{"formula": "SnNb2O6", "sg": "#15", "case": "tantalum-on-niobium substitution (Ta(Nb)), 1 of 8 replaced", "xc": "HSE06", "calculated largest energy gap near the Fermi level [eV]": 2.689, "calculated E_LUMO − E_HOMO [eV]": 2.689, "measured": "undoped SnNb2O6 (C2/c): optical gap = 2.33 eV (roughly, with about 2.45 eV in most powders from a flux, at an unstated temperature, by diffuse reflectance)"}
{"formula": "Ag2GeS3", "sg": "#8", "case": "lead-on-silver substitution (Pb(Ag)), 1 of 12 replaced", "xc": "r2SCAN+rVV10+SOC", "calculated largest energy gap near the Fermi level [eV]": 0.560, "calculated E_LUMO − E_HOMO [eV]": 0.000, "measured": "undoped Ag2GeS3 (Cmc21): band gap = 2.04 eV (powder, UV-vis diffuse reflectance)"}
{"formula": "ordered ZnS0.875Se0.125", "sg": "#115", "case": "cadmium-on-zinc substitution (Cd(Zn)) (site 2 of 4), Cd doping level: 6.25%", "xc": "HISS", "calculated largest energy gap near the Fermi level [eV]": 3.504, "calculated E_LUMO − E_HOMO [eV]": 3.504}
{"formula": "GeSeTe", "sg": "#5", "case": "neutral vacancy on the germanium sublattice (V(Ge)), 36-atom supercell", "xc": "HSE06", "calculated largest energy gap near the Fermi level [eV]": 0.987, "calculated E_LUMO − E_HOMO [eV]": 0.987}
{"formula": "ordered Sc0.125In0.875N", "sg": "#12", "case": "neutral scandium on the indium site (Sc(In)) (site 3 of 4), 32-atom supercell", "xc": "HSE06", "calculated largest energy gap near the Fermi level [eV]": 1.380, "calculated E_LUMO − E_HOMO [eV]": 1.380}
{"formula": "fergusonite LuNbO4", "sg": "C2/c, monoclinic", "case": "antimony on the lutetium site, 25% Sb", "xc": "HSE12s", "calculated largest energy gap near the Fermi level [eV]": 3.528, "calculated E_LUMO − E_HOMO [eV]": 3.528}
{"formula": "Al6AsSb5", "sg": "#25", "case": "tin-on-aluminum substitution (Sn(Al)) (site 2 of 4), 1 of 24 replaced", "xc": "SCAN+rVV10", "calculated largest energy gap near the Fermi level [eV]": 0.834, "calculated E_LUMO − E_HOMO [eV]": 0.000}
{"formula": "NaC", "sg": "Immm", "case": "Li substituting for Na, 1 in 16", "xc": "HSE06", "calculated largest energy gap near the Fermi level [eV]": 4.733, "calculated E_LUMO − E_HOMO [eV]": 4.733}
{"formula": "Fr2NaRhF6", "sg": "Fm-3m", "case": "Pb substituting for Na, 1 in 4", "xc": "DD-r2SCANH", "calculated largest energy gap near the Fermi level [eV]": 4.018, "calculated E_LUMO − E_HOMO [eV]": 0.000, "total spin magnetic moment of the cell [Bohr magnetons]": 1, "maximum atom-resolved spin moment [Bohr magnetons]": 0.321}
{"formula": "NaAcFeH6", "sg": "#156", "case": "neutral hydrogen interstitial (H(i)), 27-atom supercell", "xc": "PBE0-1/3", "calculated largest energy gap near the Fermi level [eV]": 2.937, "calculated E_LUMO − E_HOMO [eV]": 0.000, "total spin magnetic moment of the cell [Bohr magnetons]": 1, "maximum atom-resolved spin moment [Bohr magnetons]": 0.495}
{"formula": "orthorhombic perovskite LaInO3", "case": "rhenium-on-indium substitution (Re(In)), Re doping level: 25%", "xc": "GAM", "calculated largest energy gap near the Fermi level [eV]": 1.766, "calculated E_LUMO − E_HOMO [eV]": 0.237}
{"formula": "NaLaHf2O6", "sg": "#44", "xc": "PBE0", "calculated largest energy gap near the Fermi level [eV]": 6.513, "calculated E_LUMO − E_HOMO [eV]": 6.513}